Simulation summary

- ordered AgTa0.5Nb2.5O8 in No. 1: r²SCANh calculated band-gap energy 2.7 eV
- Cr2MoIr6Zn3 in Cmmm: HSE calculated band-gap energy 0.0 eV
- LiPF6 (lithium hexafluorophosphate) in No. 225: r²SCAN+SOC formation energy from the elements -2.9 eV per atom [experiment: LiPF6 (R-3): formation enthalpy -2296 kJ/mol, or -2.975 eV/atom (298.15 K)]
- Ga3Al2PAs4 in R3m: HSE V/N 22 Å^3/atom
- Li4OBrI in No. 107: GGA-PBEsol elastic-constant Debye temperature TD 301.2 K
- YbPdCu4 in No. 216: MS1 V/N 14 Å^3/atom
- CSi3 in No. 63: HSE calculated band-gap energy 0.0 eV
- RbHS (rubidium bisulfide) in No. 63: r²SCAN wavenumber of the lowest-lying optical phonon at the Brillouin zone centre (negative if imaginary) 48.44 cm-1, mean high-frequency relative permittivity 2.699, n_avg (long-wavelength limit, mean over directions) 1.643
- NiAuAgIn in No. 119: GGA-PBEsol V/N 16 Å^3/atom
- MgBeSbH in No. 156: rSCAN N(E) within ~0.2 eV of EF 0.109 states/eV per atom
- BaSrAg2S2Se in No. 8: GGA-PBEsol (remark: without LO-TO splitting) highest phonon wavenumber at q = 0 (without LO–TO splitting) 264 cm-1
- Pd2Fe7 in No. 162, on the lattice of Co2Fe7: r²SCAN (remark: doubtful: the cells may be in different spin or electronic states, so their differences needn't come from the stated change) wavenumber of the lowest-lying optical phonon at the Brillouin zone centre (negative if imaginary) 26.54 cm-1
- Sc2Ga in No. 139: r²SCAN basal-plane resistivity due to electron-phonon scattering at 300 K 40.12 uOhm cm, phonon-limited electrical resistivity ρc at 300 K 73.50 uOhm cm, λep 0.436, electron MFP at 300 K 3.529 nm
- Mg5Ag in No. 155, on the lattice of Mg5In: LAK N(E) within ~0.2 eV of EF 0.289 states/eV per atom
- ScZnPO in No. 166: LDA directionally averaged hole effective mass (harmonic mean) 0.295 m_0
- HfS (hafnium monosulfide) in No. 109, -1% biaxial strain in the (001) plane: MACE-MPA-0+D3(BJ) (machine-learned potential) V/N 17 Å^3/atom
- LiMnO2 (lithium manganese dioxide) in No. 13: PBEsol+DMFT largest persistent d-electron local moment in the paramagnet 3.859 μB, maximum instantaneous local moment of a d shell 3.941 μB
- ZnPd2Cu in No. 225, +1.6% biaxial strain in the (110) plane: r²SCAN+SOC V/N 14 Å^3/atom
- GaNbO4 (gallium orthoniobate) in No. 18, on the lattice of AlNbO4: HSE calculated lowest direct bandgap 3.881 eV
- NbIrNiAl in F-43m: MN15-L calculated band-gap energy 0.0 eV
- LiRhAl2 in No. 225: HSE calculated band-gap energy 0.0 eV
- wurtzite InSb in P63mc: GGA-PBEsol wavenumber of the lowest-lying optical phonon at the Brillouin zone centre (negative if imaginary) 28.09 cm-1, mean κ_lat (T = 300 K) 10.48 W m-1 K-1, phonon thermal conductivity perpendicular to the c-axis at 300 K 10.17 W m-1 K-1, κph ∥ c at 300 K 11.09 W m-1 K-1, mean κ_lat of the monoisotopic crystal at T = 300 K 10.53 W m-1 K-1 [experiment: InSb (F-43m): thermal conductivity 20 W/(m K) (300 K), thermal conductivity 0.17 W/(cm K) (273 K), thermal conductivity 16 W/(m K) (300 K, lattice part)]
- MgCrO4 (magnesium chromate(VI)) in No. 141: HSE calculated lowest direct bandgap 3.202 eV, directionally averaged hole effective mass (harmonic mean) 3.224 m_0
- Au2Ge2BiSb in No. 6: HSEsol (remark: doubtful: it relaxed to a cell whose proportions differ from the given one's by over 8%) wavenumber of the lowest-lying optical phonon at the Brillouin zone centre (negative if imaginary) 41.31 cm-1